First-principles data

[DFT (PBE)] VTaC₂ [P6̄m2]: formation energy = -0.4 eV/atom
[DFT (PBEsol)] wurtzite ZnSe [P63mc]: volume = 22 Å³/atom; vs experiment: volume 22.39 Å³/atom (diffraction)
[DFT-LDA] alpha-CuGaO₂: calculated smallest direct gap = 1.945 eV; vs experiment: CuGaO2 (Pna21): band gap 1.47 eV (powder, diffuse reflectance absorption edge)
[PET-OMAD-S (machine-learned potential)] alpha-Sc, -1.5% [0001] uniaxial strain: energy relative to the unstrained cell = 0.986 meV/atom, uniaxial stress, positive in tension = -0.920 GPa